Ge2NbSb [P3m1, no. 156]
functional: r²SCAN+D3(BJ)
density: 6.143 g/cm³
mean distance to the nearest neighbour: 2.659 Å
lattice constant a: 4.058 Å
lattice constant c: 20.47 Å
mean distance from the Nb site to its first shell of neighbours: 2.731 Å

baddeleyite-type NOTa, -2.4% uniaxial strain along [001]
functional: PET-OMAD-S (machine-learned potential)
energy relative to the unstrained cell: 7.617 meV/atom
uniaxial stress, positive in tension: -9.003 GPa

PtS2Se2Sn, sheet, +2% uniaxial strain in its plane, at right angles to a shortest lattice vector, other dimensions held
functional: GLLB-SC
theoretical band gap: 1.59 eV

MoS2, sheet, +1.6% uniaxial strain in its plane, at right angles to a shortest lattice vector
functional: PET-OMAD-S (machine-learned potential)
remark: without LO-TO splitting
highest zone-center phonon: 460 cm-1

CrHfN2 [P3m1, no. 156]
functional: r2SCAN
magnetic moment: 0.68 μB/atom

CsCl-type RuSc, +2% biaxial strain in the (111) plane
functional: LDA
remark: without LO-TO splitting
highest zone-center phonon: 231 cm-1

Ga2Ge2Te5 [P-3m1, no. 164]
functional: rSCAN
density of states within about 0.2 eV of the Fermi level: 0.336 states/eV per atom

B6Ca [Pm-3m, no. 221], +2.4% biaxial strain in the (110) plane, other dimensions held
functional: PET-OMat-S+D3(BJ) (machine-learned potential)
energy relative to the unstrained cell: 11.70 meV/atom
mean in-plane stress, positive in tension: 7.373 GPa

BiGeS4Sb [I-4m2, no. 119]
functional: MACE-MPA-0 (machine-learned potential)
lowest optical phonon at the zone centre (negative if imaginary): -189.9 cm⁻¹

Mn2O8SSe [Amm2, no. 38], +2% biaxial strain in the (001) plane
functional: PBE+U
theoretical band gap: 2.03 eV

NaLaZr2O6 [I-42m], -3% biaxial strain in the (001) plane
functional: PBE
strain normal to the (001) plane: 2.136 %

BF2O3RbZn2 [R32, no. 155]
functional: SevenNet-l3i5 (machine-learned potential)
lowest optical phonon at the zone centre (negative if imaginary): 37.00 cm⁻¹

Sn [Fd-3m, no. 227], at 8 GPa
functional: PBEsol
volume: 30.3 Å³/atom
measured: Sn (Fd-3m) at ambient pressure: volume = 34.19 Å³/atom (diffraction)

Fe2Pd [P-3m1, no. 164]
functional: PBEsol
magnetic moment: 1.93 μB/atom

fluorite-type CoSi2
functional: SCAN
remark: without LO-TO splitting
highest zone-center phonon: 345 cm-1

As2Ga3N [P3m1, no. 156]
functional: LDA
density: 5.656 g/cm³
mean distance to the nearest neighbour: 2.183 Å
lattice constant a: 3.710 Å
lattice constant c: 9.186 Å
mean distance from the N site to its 4 nearest neighbours: 2.130 Å

BrPSn [P3m1, no. 156]
functional: LDA
lowest optical phonon at the zone centre (negative if imaginary): 45.92 cm⁻¹

CdHg2STe2 [P3m1, no. 156]
functional: PBEsol
lowest optical phonon at the zone centre (negative if imaginary): 17.97 cm⁻¹

BrCa2ClH2 [P4mm, no. 99], -3% biaxial strain in the (001) plane, other dimensions held
functional: PBE+D3(BJ)
remark: without LO-TO splitting
highest zone-center phonon: 1085 cm-1

ReW [Cmmm, no. 65], -2% biaxial strain in the (100) plane
functional: PBE
density of states within about 0.2 eV of the Fermi level: 0.828 states/eV per atom
mean Fermi velocity: 7.065 10⁵ m/s
energy relative to the unstrained cell: 17.38 meV/atom
mean in-plane stress, positive in tension: -9.077 GPa

SnSb2Te4 [R-3m], -3.6% uniaxial strain along [11-20]
functional: rev-vdW-DF2
lattice constant c: 42.15 Å
density: 6.426 g/cm³
mean distance to the nearest neighbour: 3.062 Å
shortest distance from Te to its first shell of neighbours: 3.004 Å
longest distance from Te to its first shell of neighbours: 3.194 Å
mean transverse strain: 1.157 %
measured: unstrained SnSb2Te4 (R-3m): a = 4.296, c = 41.542 Å (powder X-ray diffraction at room temperature); unstrained SnSb2Te4 (trigonal, R-3m): density = 6.493 g/cm³ (calculated from lattice parameters)

beta-NaS [P6_3/mmc, no. 194], -1.5% biaxial strain in the (11-20) plane
functional: PET-MAD-S 1.6 (machine-learned potential)
volume: 21.4 Å³/atom
measured: unstrained NaS (R-3m): volume = 26.23 Å³/atom (diffraction)

O10Ta3V [Pm, no. 6]
functional: PET-OMat-S (machine-learned potential)
volume: 13.7 Å³/atom

zinc blende Si0.5Ge0.5
functional: optB88-vdW
energy relative to the R3 structure: -139.3 meV/atom
shear modulus (Hill average): 55.94 GPa
Young's modulus (Hill average): 132.9 GPa
Poisson's ratio (Hill average): 0.188
Vickers hardness (empirical estimate): 8.447 GPa